crystal & symmetry & system & functional & remark & result & measured \\
\hline
monoclinic Ag2CdSiSeTe3 & Cm & - & HSE & - & calculated E_g (direct) 1.096 eV & - \\
HfInSn & Cmcm & - & vdW-DF-cx & doubtful: it includes the strain energy of another functional's geometry & enthalpy of formation -0.26 eV per atom & - \\
ScGaAlN3 & Imm2 & - & LDA & - & wavenumber of the lowest-lying optical phonon at the Brillouin zone centre (negative if imaginary) 163.0 cm⁻¹ & - \\
ThCr2Si2-type SrCo2Si2 & I4/mmm & +1% biaxial strain in the (001) plane, other dimensions held & GGA-PBEsol & - & density of states N(E) averaged over approximately E_F ± 0.2 eV 0.522 states/eV per atom; total energy per atom referenced to zero strain 2.909 meV per atom; ⟨σ_∥⟩ (tension positive) 2.660 GPa & - \\
trigonal In3AlAs4 & P3m1 & on the lattice of In3AlP4 & r2SCAN+rVV10 & - & calculated E_g (direct) 1.113 eV & - \\
tetragonal HfTiZr6Pd4 & I4mm & - & PET-OMat-S (machine-learned potential) & - & G_Hill 36.50 GPa; Hill Young's modulus E_H 99.31 GPa; ω_max(Γ) of the simulation cell 220.3 cm⁻¹; mixing enthalpy with respect to P4mm HfZr3Pd2 and P4mm TiZr3Pd2 3.167 meV per atom; Poisson's ratio (Hill) 0.360; speed of sound (longitudinal, polycrystalline) 4.447 km/s & - \\
orthorhombic SiO2 & Ibam & -2.4% uniaxial strain along [100] & non-SCC DFTB (tight binding) & - & mean atomic volume 12.6 Å^3/atom & unstrained SiO2 (P3121): volume 12.62 Å³/atom (diffraction) \\
cubic CaLaCuGa & F-43m & - & HSE & without LO-TO splitting & ω_max(Γ) 177 cm⁻¹ & - \\
rhombohedral In2Ga2PAs3 & R3m & +3% biaxial strain in the (10-10) plane & optPBE-vdW & - & total energy per atom referenced to zero strain 14.71 meV per atom; ⟨σ_∥⟩ (tension positive) 2.946 GPa & - \\
cubic SrMgLa2 & Fm-3m & - & GGA-PBEsol & - & calculated electronic band gap 0.00 eV & - \\
rhombohedral Cd5ZnSSe5 & R3 & - & GGA-PBEsol & - & bulk modulus B_0 55 GPa & - \\
tetragonal RbMgSb & P4/nmm & at 0.5 GPa & LDA & - & calculated electronic band gap 1.00 eV & - \\